{"formula": "K2NiF4-type TiSr2O4", "case": "under biaxial strain of +1.5% in the (001) plane, other dimensions fixed", "xc": "DFT (PBEsol)", "static dielectric constant": 215, "observed": "unstrained TiSr2O4 (tetragonal Ruddlesden-Popper n=1, I4/mmm): static permittivity 39.41 (ceramic, Hakki-Coleman dielectric resonator)"}